2H-SnS$_{2}$ (#164), silver replacing tin, 1 in 9 / PET-OMat-S (machine-learned potential) (remark: doubtful: it includes the strain energy of another functional's geometry) / substitutional energy 2.72 eV
TaMgCaN$_{3}$(001) surface (#11), 7.7 Å film / HSE / ionization potential 5.53 eV
Y5ScAl4 (P4/mmm) / r²SCAN / D(E) averaged from about 0.4 eV below to about 0.4 eV above E$_{F}$ 0.682 states/eV per atom
CsLiMnTe2 (I-4m2), Cr substituting for Mn, 1 in 5 / GGA-PBEsol (remark: not the ground state) / substitutional energy 0.78 eV
AlCo$_{4}$W (#164), manganese replacing cobalt (site 2 of 3), 1 in 24 / r²SCAN (remark: doubtful) / substitutional energy -0.07 eV
WO$_{2}$Cl$_{2}$ (#9), 2D form, 3 layers / HSE / electron affinity 5.67 eV
Tl2HgSnSe4 (I-42m) / HSE / calculated largest eigenvalue gap in the neighborhood of the Fermi level 1.307 eV / calculated electronic gap between occupied and empty levels 1.307 eV; vs expt.: band gap 1.26 eV
Rb3PtH5 (P4/mbm) / LC-ωPBE / calculated largest eigenvalue gap in the neighborhood of the Fermi level 8.758 eV / calculated electronic gap between occupied and empty levels 8.758 eV
AlPd$_{2}$Sr(010) surface (#59), 6.9 Å film / LDA / specific surface energy 1.41 J/m2
La4SnAsS2 (P2/m), Pb substituting for As, 1 in 4 / N12 (remark: doubtful: it includes the strain energy of another functional's geometry) / substitutional energy 2.39 eV
Pt$_{6}$MnTi$_{5}$(001) surface (#71), 17.6 Å film / BEEF-vdW (remark: doubtful) / work function Φ 4.52 eV
Pb$_{2}$InLiO$_{6}$ (#146), neutral vacant lead site (site 2 of 2), 30-atom cell / r²SCAN / mean radial shift ⟨Δr⟩ of the defect's first neighbours (negative if inward) 0.189 Å / maximum host-atom displacement Δr$_{max}$ 0.256 Å
Cd$_{5}$S$_{4}$Te(100) surface (#119), 6.3 Å film / r2SCAN+rVV10 / specific surface energy 0.54 J/m2
ThBaK$_{2}$S$_{4}$ (#10), neutral vacant barium site, 32-atom cell / r²SCAN / mean radial shift ⟨Δr⟩ of the defect's first neighbours (negative if inward) 0.046 Å / maximum host-atom displacement Δr$_{max}$ 0.180 Å
Sb$_{2}$STe$_{2}$ (#8), neutral vacant antimony site (site 4 of 4), 30-atom cell / rev-vdW-DF2 / mean radial shift ⟨Δr⟩ of the defect's first neighbours (negative if inward) 0.006 Å / maximum host-atom displacement Δr$_{max}$ 0.383 Å
Zr3Mo3N4 (R32), neutral N vacancy (site 2 of 2), 40-atom cell, from the pure elements / MACE-MPA-0 (machine-learned potential) / E$_{form}$ 2.53 eV
Ga$_{3}$RuSr$_{2}$(10-10) surface (#194), 14.9 Å film / GGA-PBEsol / work function Φ 2.35 eV
Co$_{7}$Rh$_{3}$ (#187), zinc replacing cobalt (site 3 of 4), 14.3% Zn / r²SCAN / D(E) averaged from about 0.4 eV below to about 0.4 eV above E$_{F}$ 0.793 states/eV per atom / electron spin polarization in an energy window around E$_{F}$ -50.03 % / M$_{tot}$ per cell 12.5 Bohr magnetons / highest spin moment of any atom 1.965 Bohr magnetons
YSc2N3 (P21/m), (100) surface, 5.6 Å film / r²SCAN / ionization potential 2.98 eV
Si5Ge3C2 (Cm) / r²SCAN / enthalpy of formation 0.23 eV per atom
Rb$_{2}$TeO$_{2}$F$_{4}$(101) surface (#87), 20.4 Å film / HSE / electron affinity 2.18 eV
delta-Al$_{3}$Pd$_{2}$, germanium replacing palladium, 3.57% Ge / rev-vdW-DF2 / D(E) averaged from about 0.4 eV below to about 0.4 eV above E$_{F}$ 0.221 states/eV per atom
alpha-Nb$_{3}$Br$_{8}$, 2D form, 2 layers / r2SCAN+D3(BJ)-ATM / D(E) averaged from about 0.2 eV below to about 0.2 eV above E$_{F}$ 0.492 states/eV per atom
AlIn$_{3}$As$_{3}$Sb (#25), neutral aluminum on the antimony site, 32-atom cell, from the pure elements / optB88-vdW (remark: doubtful: it includes the strain energy of another functional's geometry) / E$_{form}$ 1.94 eV